Calculated properties

At the HSE06@PBE level, ordered Ga<sub>0.75</sub>Al<sub>0.25</sub>As<sub>0.75</sub>Sb<sub>0.25</sub> (space group Cm, #8) (-0.8% uniaxial strain along [001]) shows a computed smallest direct gap of 1.108 eV. According to PW91, CsPbI3 (space group Pm-3m) (on the lattice of CsPbBr3) has a mean electron effective mass of 0.11 m_e. According to PBE, ordered Hf<sub>0.4</sub>Zr<sub>0.6</sub>O<sub>2</sub> (space group R-3m, #166) (+1.5% biaxial strain in the (11-20) plane) has a lattice constant c of 44.83 Å, a density of 7.790 g/cm³, a mean distance to the nearest neighbour of 2.205 Å, a shortest distance from O to its first shell of neighbours of 2.199 Å, a longest distance from O to its first shell of neighbours of 2.261 Å and a strain normal to the (11-20) plane of -1.327 %. At the PBEsol level, WTaC<sub>2</sub> (space group P4/mmm, #123) (+1.2% biaxial strain in the (001) plane) (remark: doubtful) shows an energy relative to the unstrained cell of 8.080 meV/atom. At the PET-OMAD-S (machine-learned potential) level, hexagonal Na<sub>3</sub>P shows a shear modulus (Hill average) of 14.62 GPa, a Young's modulus (Hill average) of 36.58 GPa, an elastic constant C11 of 48.01 GPa, an elastic constant C12 of 20.39 GPa, an elastic constant C13 of 6.09 GPa and an elastic constant C33 of 59.72 GPa. According to PBE, Nb<sub>2</sub>LaKO<sub>6</sub> (space group P4/mmm, #123) has a density of states within about 0.2 eV of the Fermi level of 0.297 states/eV per atom, a shear modulus (Hill average) of 83.93 GPa, a Young's modulus (Hill average) of 217.5 GPa, an elastic constant C11 of 333.6 GPa, an elastic constant C12 of 86.04 GPa and an elastic constant C13 of 96.38 GPa. According to r2SCAN, PdBa<sub>2</sub>O<sub>3</sub> (space group Immm, #71) (+3% biaxial strain in the (001) plane) has a longest distance from Pd to its first shell of neighbours of 2.114 Å and a strain normal to the (001) plane of -1.683 %. At the PBE level, HfZr3Se8 (space group C2/m) (+1.8% shear strain between [100] and [010]) shows an energy relative to the unstrained cell of 1.250 meV/atom and a shear stress of 1.030 GPa. At the PBEsol level, TiNi<sub>4</sub>SiO<sub>8</sub> (space group F-43m, #216) shows a net magnetic moment of 0.57 μB/atom. According to PBEsol, zinc-blende AlSb (on the lattice of GaSb) has a Poisson's ratio (Hill average) of 0.288, a longitudinal speed of sound in a polycrystal of 4.759 km/s, a transverse speed of sound in a polycrystal of 2.595 km/s and an elastic Debye temperature of 282.0 K. In experiments on unstrained AlSb (F-43m), the longitudinal speed of sound is 4.91 km/s, the transverse speed of sound is 2.84 km/s and the Debye temperature is 292 K. In experiments on unstrained AlSb (zincblende, F-43m), the Poisson's ratio is 0.33. According to PBEsol, Ni<sub>3</sub>PdFe<sub>2</sub>Mn<sub>2</sub> (space group P4mm, #99) has a lattice constant a of 2.633 Å, a lattice constant c of 13.72 Å, a density of 8.800 g/cm³, a mean distance to the nearest neighbour of 2.499 Å, a shortest distance from Fe to its first shell of neighbours of 2.466 Å and a longest distance from Fe to its first shell of neighbours of 2.640 Å. At the PBE level, body-centered cubic As (at 0.5 GPa) shows a density of states at the Fermi level of 0.545 states/eV per atom and a mean Fermi velocity of 14.34 10⁵ m/s. According to SCAN, InAu<sub>3</sub>Pd (space group P3m1, #156) has a density of states within about 0.2 eV of the Fermi level of 0.347 states/eV per atom. At the PBEsol level, CrSb<sub>2</sub> (space group Pnn2, #34) (-2.4% uniaxial strain along [010]) shows a computed band gap of 0.00 eV. In experiments on unstrained CrSb2 (Pnnm), the band gap is 0.16 eV (300 to 550 K, thermal gap, resistivity versus temperature). According to WC, AgLiBaGeSe<sub>4</sub> (space group I-4, #82) (+3% uniaxial strain along [001], other dimensions held) has an energy relative to the unstrained cell of 2.930 meV/atom and a uniaxial stress, positive in tension of 1.166 GPa. According to PET-OMat-S+D3(BJ) (machine-learned potential), ordered YIn<sub>0.5</sub>Ga<sub>0.5</sub>O<sub>3</sub> (space group P-6m2, #187) (-1% uniaxial strain along [1-100]) has a volume of 13.4 Å³/atom. According to PBEsol, chalcopyrite CuGaSe2 (space group I-42d) (remark: doubtful: the gap is so narrow that the bands may be crossed or inverted) has a computed smallest direct gap of 0.097 eV. As measured, CuGaSe2 (I-42d) has a band gap of 1.68 eV (chalcopyrite, 300 K). At the r2SCAN level, Zn<sub>2</sub>HgS<sub>3</sub> (space group P3m1, #156) (+1% biaxial strain in the (0001) plane) shows a volume of 21.9 Å³/atom. According to LDA, 2H-TaS2 (space group P63/mmc) (remark: doubtful: it includes the strain energy of another functional's geometry) has a formation energy of -1.24 eV/atom. In the lab, it shows a formation enthalpy of -354 kJ/mol (powder, Kubaschewski's thermochemical tables). At the PBEsol level, CsSb2Se4 (space group P-1) (+2% biaxial strain in the (001) plane) shows a longest distance from Cs to its first shell of neighbours of 4.314 Å and a strain normal to the (001) plane of -1.739 %. According to AM05, Pb<sub>2</sub>GeS<sub>3</sub> (space group P-3m1, #164) (+2.4% biaxial strain in the (0001) plane) has a computed band gap of 0.00 eV. According to r2SCAN, Co<sub>3</sub>Mn (space group P-6m2, #187) has a net magnetic moment of 2.20 μB/atom. As measured, Co0.75Mn0.25 (alloy, Fm-3m) has a saturation moment per atom of 0.5 μB (magnetisation). According to PBE, WMg<sub>2</sub>GeO<sub>6</sub> (space group R3, #146) has a formation energy of -2.12 eV/atom. At the PBE level, ZrHf<sub>2</sub>CN<sub>2</sub> (space group C2, #5) shows a density of states within about 0.4 eV of the Fermi level of 0.267 states/eV per atom.